First-principles data

| formula | space group | case | method | remark | result | observed |
|---|---|---|---|---|---|---|
| PdGa2 | Fm-3m | - | HSE | - | calculated energy gap 0.00 eV | - |
| Sr3PbI8 | P-1 | (2-11) surface | r²SCAN | perhaps lowered by a distortion | surface energy per unit area 0.24 J/m2 | - |
| LaMg6Sn2 | P-3m1 | - | r²SCAN | - | ρ_calc 3.93 g/cm^3; E_compound − E_competing phases 69 meV/atom; atomization energy per atom 2.57 eV per atom; total DOS at the Fermi energy 0.43 per eV per atom | - |
| trigonal rubidium hexafluorogermanate | - | - | r²SCAN | - | atomic volume 15.6 A^3/atom | volume = 15.61 Å³/atom (diffraction) |
| HfPtSi | Pnma | - | GGA-PBEsol | - | net magnetic moment μ 0.00 Bohr magnetons per atom | - |
| CuZn2AlTe4 | I-42m | magnesium atom occupying an aluminum lattice site | a hydrogen-like model (on r2SCAN's band mass) | a hydrogen-like estimate | EA − EV 0.05 eV; energy separation between the deepest defect level and the nearest band edge 0.05 eV | - |
| CdC2S2O6F6 | R-3 | - | HSE06+D3 | - | calculated min. direct gap 7.58 eV; calculated band gap with SOC 7.17 eV; ρ_calc 2.80 g/cm^3; E_compound − E_competing phases 129 meV/atom | - |
| Mg4Hg3In | Pmmm | (010) face, slab: large | BEEF-vdW, on RPBE's structures | relaxed again to a volume 9% larger than its try's | adsorption energy ΔE_Cl calculated with the BEEF-vdW functional -1.79 eV; BEEF-vdW adsorption energy of OH -1.40 eV; BEEF-vdW adsorption energy difference E_ads(Cl) − E_ads(OH) -0.391 eV | - |
| SrTe2 | I4/mcm | - | r²SCAN | - | shear modulus G 21 GPa; elastic modulus 52 GPa | - |
| trirutile LiTaWO6 | - | - | r2SCAN+rVV10 | - | atomic volume 11.2 A^3/atom | - |
| nickel(II) selenate (NiSeO4) | Cmcm | - | r2SCAN+U | - | net magnetic moment μ 0.00 Bohr magnetons per atom | - |
| Bi15Mg32CrO72 | P3 | - | r²SCAN | - | ρ_calc 6.22 g/cm^3; E_compound − E_competing phases 17 meV/atom; atomization energy per atom 4.53 eV per atom | - |
| TbPt2In | Pnma | - | r²SCAN | - | ΔEf -1.02 eV per atom | - |
| ZrAg2Si2 | I4/mmm | (114) face | r²SCAN | - | work function Φ 4.34 eV | - |
| Ag2ZnSnSeS3 | Cm | (001) face | r²SCAN | - | surface energy per unit area 0.36 J/m2 | - |
| Pd2Ge | I4/mmm | - | r²SCAN | - | atomic volume 16.4 A^3/atom | - |
| hafnium monoboride (HfB) | Cmcm | spin-unpolarized | r²SCAN | - | ρ_calc 12.18 g/cm^3; atomization energy per atom 7.05 eV per atom; total DOS at the Fermi energy 0.393 per eV per atom | HfB (phase not stated): density = 12.8 g/cm³ (specific gravity) |
| Mg4Ir7Ge6 | Im-3m | neutral vacancy on the magnesium sublattice, Mg-rich regime | r²SCAN | - | formation enthalpy 2.82 eV | - |
| lutetium disilicide (LuSi2) | I4/mmm | - | r²SCAN | - | atomic volume 17.9 A^3/atom | LuSi2 (P6/mmm): volume = 16.44 Å³/atom (diffraction) |
| Nb3W5 | Im-3m | (110) face | RPBE | - | oxygen adsorption energy calculated with the RPBE functional -1.896 eV | - |
| Mg2Pd5Cu | P4/mmm | - | r²SCAN | - | ρ_calc 9.05 g/cm^3; E_compound − E_competing phases 24 meV/atom; atomization energy per atom 3.93 eV per atom; total DOS at the Fermi energy 0.61 per eV per atom | - |
| olivine magnesium orthogermanate | - | silver atom occupying a magnesium lattice site | r2SCAN, against HSE06's band edges | - | donor ionization energy ΔED from the conduction band edge 3.63 eV; EA − EV 3.13 eV; energy separation between the deepest defect level and the nearest band edge 2.34 eV | - |
| Sc12ZrAl3 | P4/mmm | (114) surface | RPBE | on (114), next to Sc and Zr | DFT-RPBE energy of side-by-side N2 dissociation products -5.67 eV | - |
| Sc5Si4 | Pnma | - | r²SCAN | the magnetic order is undecided | largest site-resolved magnetic moment 0.18 μB; Js 0.09 T; absolute spin polarisation at the Fermi level 27 %; magnetic energy difference ΔE = E_other − EFM (lowest-energy other order) 2 meV per magnetic atom | - |
| Sr3GaO | Pm-3m | - | r²SCAN | - | shear modulus G 30 GPa; elastic modulus 73 GPa | - |
| SbAs3Se6 | P21/m | neutral vacancy on the arsenic sublattice, As-rich regime | r2SCAN+rVV10 | - | formation enthalpy 1.28 eV | - |
| YPt8P2 | C2/m | - | r²SCAN | - | net magnetic moment μ 0.00 Bohr magnetons per atom | - |
| YPd3Al2 | Imma | - | r2SCAN+rVV10 | - | shear modulus G 60 GPa; elastic modulus 155 GPa | - |
| BaLaGa3O7 | Cmm2 | - | r²SCAN | - | electronic contribution to the dielectric constant from r2SCAN 3.46 | - |
| AgCuCdSiTe4 | I-4 | (110) surface | r2SCAN+rVV10 | perhaps lowered by a distortion | surface energy per unit area 0.54 J/m2 | - |
| Sr3W2O9 | C2/c | (113) face | r²SCAN | - | surface energy per unit area 0.56 J/m2 | - |
| MgNi6Ga6 | Immm | - | r²SCAN | - | ΔEf -0.36 eV per atom | - |